Measurements on unstrained RbBr (Fm-3m) find a volume of 40.65 Å³/atom (diffraction). Within PBEsol+D3(BJ), rubidium bromide (RbBr) (Pm-3m) (under biaxial strain of +2% in the (001) plane) is found to have a volume of 32.6 Å^3/atom. Within PET-OMAD-S (machine-learned potential), Sc3Ga2N5 (C2/m) is found to have a bulk elastic modulus of 209 GPa. Co7Cu (C2/m) (-0.5% uniaxial deformation along [001]) was studied in MACE-MPA-0 (machine-learned potential), where its volume equals 11.0 Å^3/atom. As2STe2 (R3m) (lattice fixed to that of Sb2STe2) was studied in PBEsol+D3(BJ), where its CBM effective mass equals 0.14 m_0. W2AgPt (Pmm2) was studied in DFT (r2SCAN), where its D_calc equals 17.71 g/cm³, its mean nearest-neighbour distance equals 2.734 angstrom, its cell length a equals 2.739 angstrom, its unit-cell parameter b equals 4.542 angstrom, its c-axis lattice parameter equals 5.053 angstrom and its mean bond length between the Ag site and its 12 nearest neighbours equals 2.818 angstrom. FeCoB (Ima2) (under biaxial strain of +1.5% in the (001) plane) was studied in DFT (PBEsol), where its first-shell B bond distance (max.) equals 2.156 angstrom and its relative change in the (001) interplanar spacing equals -1.213 %. Within PBE+D3(BJ), GeSi2N4 (P2_1/m) (under +4.5% shear between [010] and [100]) (remark: doubtful) is found to have a CBM effective mass of 0.51 m_0. Experimentally, unstrained Fe3NiN (Pm-3m) has a saturation moment per atom of 1.43 μB (powder). Within DFT (LDA), Fe3NiN (Pm-3m) (on the lattice of Fe3PdN) is found to have a magnetization M of 1.39 Bohr magnetons per atom.